Calculated properties

* trigonal TiTaC [P3m1]: PET-OMat-S (machine-learned potential) (remark: doubtful: the cell is unstable against strain in DFT) bulk modulus B<sub>0</sub> 182 GPa
* trigonal TiNbB [P3m1]: r2SCAN bulk modulus B<sub>0</sub> 140 GPa
* CdBeSSe [P3m1]: PBEsol bulk modulus B<sub>0</sub> 66 GPa
* diamond-cubic Ge [Fd-3m]: PBEsol bulk modulus B<sub>0</sub> 68 GPa; vs experiment: bulk modulus 76 GPa (isotropic aggregate from single-crystal data)
* C54-TiSi<sub>2</sub>, 4 GPa: PET-OMAD-S (machine-learned potential) bulk modulus B<sub>0</sub> 156 GPa; vs experiment: TiSi2 (Fddd) at ambient pressure: bulk modulus 148.9 GPa (single crystal, Hill average of Nakamura's measured elastic constants)
* L12 LaSn<sub>3</sub> [Pm-3m]: PBEsol bulk modulus B<sub>0</sub> 64 GPa; vs experiment: bulk modulus 51.5 GPa (295 K, from elastic constants of the neutron phonon dispersion)
* orthorhombic TaMoN<sub>2</sub> [Pmm2]: PET-OMat-S (machine-learned potential) bulk modulus B<sub>0</sub> 354 GPa
* Cd2STe [P-4m2]: PBEsol bulk modulus B<sub>0</sub> 50 GPa
* rhombohedral RbCl [R-3m]: PBEsol bulk modulus B<sub>0</sub> 20 GPa; vs experiment: RbCl (Fm-3m): bulk modulus 16 GPa (polycrystal, 298 K)
* cubic C [Fd-3m]: PBEsol bulk modulus B<sub>0</sub> 451 GPa; vs experiment: bulk modulus 442 GPa (diamond, isothermal)
* trigonal RuRh<sub>2</sub>Al<sub>3</sub> [P-3m1]: PBEsol bulk modulus B<sub>0</sub> 218 GPa
* tetragonal Sr<sub>2</sub>TeSe [P4/mmm]: PET-OMAD-S (machine-learned potential) bulk modulus B<sub>0</sub> 36 GPa
* tetragonal TaRhCo<sub>2</sub> [P4/mmm]: PBEsol bulk modulus B<sub>0</sub> 279 GPa
* defect chalcopyrite HgAl<sub>2</sub>Se<sub>4</sub>: PET-OMAD-S (machine-learned potential) bulk modulus B<sub>0</sub> 36 GPa; vs experiment: bulk modulus 66 GPa (defect chalcopyrite, second-order Birch-Murnaghan fit, high-pressure X-ray diffraction)
* VWSi [F-43m]: PBEsol bulk modulus B<sub>0</sub> 164 GPa
* tetragonal WRuN [P4/nmm]: PBEsol bulk modulus B<sub>0</sub> 357 GPa